Simulation summary

## MnSe [F-43m], spins alternating (001) planes
LDA results
remark: doubtful
volume: 21.5 Å³/atom
observed: MnSe (F-43m): volume 24.64 Å³/atom (diffraction)

## TaNbP₂ [Pmm2], -0.5% equibiaxial strain in (010)
MACE-MPA-0 (machine-learned potential) results
volume: 15.4 Å³/atom

## GeSi₅N₈ [Pm], -1.5% equibiaxial strain in (001)
PBE results
volume: 10.8 Å³/atom

## Ga₅P₂As₃ [Imm2], -1% strain applied along the [010] axis
PET-OMAD-S (machine-learned potential) results
volume: 21.5 Å³/atom